Computed values

1. AcBiO₃ (P4/nmm): r2SCAN+rVV10 atomic volume 17.6 A^3/atom
2. CsAgF₅ (Ima2): r2SCAN+rVV10 ΔEf -1.65 eV per atom
3. CsCuThTe3 (Cmcm): r2SCAN+rVV10 ΔEf -1.19 eV per atom
4. As₃NS₃ (R3m): r2SCAN+D4 ΔEf 0.11 eV per atom
5. BaCu₂O₃ (Cmmm), double counting: following, kelvin: 600: PBEsol+DMFT at 600 K share of the density of states projected onto magnetic ions at the poorer edge of that gap 66 %
6. LaWN3 (Pna21): HSE06 theoretical direct band gap 1.52 eV, crystallographic density Dx 9.45 g/cc [experimental value: LaWN3 (R3c): smallest direct gap 2.2 eV (powder)]
7. EuSb2O4I (P4/mmm): r2SCAN crystallographic density Dx 6.78 g/cc, atomisation energy per atom 4.32 eV per atom, electronic DOS g(EF) 0.42 per eV per atom
8. TmAgP₂Se₆ (P3̄1c): GW (G0W0@r2SCAN) (remark: 4f levels left out) theoretical band gap 2.79 eV
9. scandium bromide (R3̄c): r2SCAN+rVV10 ΔEf -1.88 eV per atom [experimental value: ScBr3 (R-3): formation enthalpy -743.6 kJ/mol (298 K)]
10. Mg₂FeRh₅Si₂ (P4/mbm): a learned potential, on a structure that the potential relaxed and DFT didn't V_MLIP (MLIP-relaxed geometry, not DFT-relaxed) 14.33 A^3/atom, formation energy from a machine-learning potential on its own relaxed structure without DFT relaxation -0.573 eV per atom, ΔE_MLIP vs. competing phases (MLIP-relaxed, not DFT-relaxed) 100 meV atom⁻¹
11. Na₃Fe₄As₂P₂ (I4/mmm): r2SCAN atomic volume 18.0 A^3/atom
12. Ti₃CuN (Cmcm): PBEsol atomic volume 12.8 A^3/atom